Calculated properties

| compound | symmetry | case | functional | remark | result | measured |
|---|---|---|---|---|---|---|
| MgHfSi2O7 | C2 | Au substituting for Mg, 1 in 4 | GGA-PBE | - | net spin moment of the cell 1 μB; largest spin moment on one atom 0.487 μB | - |
| GaSe | - | neutral Se vacancy in a sheet, 36-atom cell, Se-rich | GGA-PBEsol | - | formation energy 2.72 eV | - |
| SnSiS2TeSe | - | sheet | GGA-PBE | doubtful | work function 4.76 eV | - |
| GaAl2N3 | Cm | - | PBE+D3 | - | theoretical band gap 3.34 eV | GaAl2N3 (alloy, P63mc): band gap = 4.87 eV (film, optical transmittance and reflectance) |